DFT results

Q: What does r2SCAN+U, with Eu²⁺ and U = 5 eV give for aragonite-type CEuO₃?
A: The energy position of the first unoccupied 4f state from r²SCAN+U is 13.0 eV and the r2SCAN+U energy of the highest occupied 4f state is 2.3 eV.

Task: estimate the r2SCAN result for GdTa2Ge (Cmcm).
Answer: magnetic moment 1.9 Bohr magnetons per atom

Task: estimate the r2SCAN result for C₃U₂W (P6₃/mmc).
Answer: ΔH_f -0.3 eV per atom

Q: What does r2SCAN give for ClMnO₃Sr₂ (P4/nmm)?
A: The ρ_calc is 4.74 g/cc, the E_compound − E_competing phases is 4 meV per atom, the atomisation energy per atom is 5.12 eV per atom and the DOS at E_F is 0.14 per eV per atom.

As measured, BW2 (I4/mcm) has a volume of 12.26 Å³/atom (diffraction).
Q: What does r2SCAN give for BW₂ (I4/mcm)?
A: The V/N is 12 Å^3/atom.

Task: estimate the PBE result for S₄SnZr (P2/m).
Answer: ρ_calc 3.42 g/cc and atomisation energy per atom 4.51 eV per atom

Task: estimate the PBEsol result for NbScZr (I4mm).
Answer: ρ_calc 6.15 g/cc and DOS at E_F 1.05 per eV per atom

Q: What does rev-vdW-DF2 give for GeI₂La₂ (R3̄m)?
A: The ρ_calc is 5.41 g/cc and the E_compound − E_competing phases is -10 meV per atom.